Simulation summary

DFT-PBEsol gives Ga substituting for Ge (site 1 of 2) in Ge5SiN8 (space group I-4) (1 in 10) a lattice parameter a of 6.796 Å, a length of lattice vector c of 6.714 Å, a mean distance between the dopant and its 4 nearest neighbours of 1.907 Å and a change in average atomic volume of 0.818 %.
DFT-PBE predicts that ordered Sr<sub>0.5</sub>Ca<sub>0.5</sub>TiO<sub>3</sub> (space group I-42m) has a volume per atom of 11.9 Å^3/atom.
DFT (LDA) gives ordered Mg<sub>0.5</sub>Zn<sub>0.5</sub>Se(11-20) surface (space group R3m) (6.1 Å thick) an ionization energy of 5.97 eV.
DFT (LDA) predicts that the neutral Te vacancy in ordered ZnSe<sub>0.5</sub>Te<sub>0.5</sub> (space group R3m) (+0.5% biaxial strain in the (0001) plane (cubic {111}), 28-atom supercell, referenced to the pure elements) has a formation energy E<sub>f</sub> of 3.08 eV.
HSE06@PBE predicts that InNbO<sub>8</sub>Si<sub>2</sub> (space group I-4m2) has a computed bandgap energy of 5.11 eV.
DFT-PBEsol predicts that the (0001) surface of 4H-Ag (space group P63/mmc) (16.4 Å film) has a surface energy per unit area of 1.00 J m⁻². As measured, Ag (Fm-3m) has a mean surface energy of 1.14 J/m² (crystal-vapor).
SCAN gives Co3Ni2Cu3Al8 (space group Pmm2) a total magnetic moment per atom of 0.12 μB/atom.
DFT-PBE predicts that a neutral N vacancy (next to 6 Nb) in TaNbN2 (space group P-3m1) (under +1.2% of biaxial strain in the (0001) plane, 32-atom cell) has an average displacement of first-nearest-neighbor atoms away from the defect site of -0.007 Å and a largest displacement magnitude among host-lattice atoms of 0.039 Å.
DFT-PBEsol gives a freestanding sheet of ordered Ta<sub>0.25</sub>Nb<sub>0.75</sub>Se<sub>2</sub> (remark: doubtful: the cell and its end members may not have kept one structure) an alloy formation energy referenced to the corresponding TaSe<sub>2</sub> and NbSe<sub>2</sub> sheets of -1.441 meV/atom.
PBE+D3(BJ) gives the neutral W vacancy (site 2 of 3) in ordered W<sub>0.75</sub>Mo<sub>0.25</sub>Se<sub>2</sub> (space group Pmm2) (24 atoms/cell) an average displacement of first-nearest-neighbor atoms away from the defect site of -0.036 Å and a largest displacement magnitude among host-lattice atoms of 0.056 Å.
DFT-PBE gives the neutral Li vacancy in Ag<sub>3</sub>LiO<sub>2</sub> (space group Ibam) (24-atom host supercell, chemical potentials taken from the elemental phases) a formation energy E<sub>f</sub> of 3.42 eV.
DFT-r2SCAN predicts that Ca<sub>2</sub>MgWO<sub>6</sub> (calcium magnesium tungstate) (space group P2<sub>1</sub>/c) has a theoretical density of 5.494 g/cm3, an average distance from each atom to its closest neighbor of 2.022 Å, a lattice parameter a of 5.415 Å, a length of lattice vector b of 5.562 Å, a length of lattice vector c of 9.413 Å and a ∠(a, c) of the conventional cell of 125.0 deg. Experiment gives it a = 5.426, b = 5.551 Å (Rietveld refinement of powder XRD, on the paper's own axes).
vdW-DF gives an Al-for-Sn substitution in HfS<sub>4</sub>Sn (space group C2/m) (with 16.7% aluminum) (remark: doubtful) a near-Fermi-level density of states (DOS, window half-width ≈ 0.4 eV) of 0.198 states/eV per atom.
RPBE gives the (010) surface of Ta<sub>2</sub>O<sub>5</sub> (tantalum pentoxide) (space group Cmmm) (19.5 Å thick) (remark: doubtful: it includes the strain energy of another functional's geometry) a surface energy per unit area of 0.32 J m⁻².
PET-MAD-S 1.6 (machine-learned potential) gives a Pb-for-Bi substitution in NiAs-type nickel bismuthide (1 out of 16) a substitutional energy of 0.06 eV.
PET-OMat-S (machine-learned potential) predicts that WHfO4 (space group P-421m) (remark: doubtful: it relaxed to a cell whose proportions differ from the given one's by over 8%) has a volume per atom of 12.6 Å^3/atom.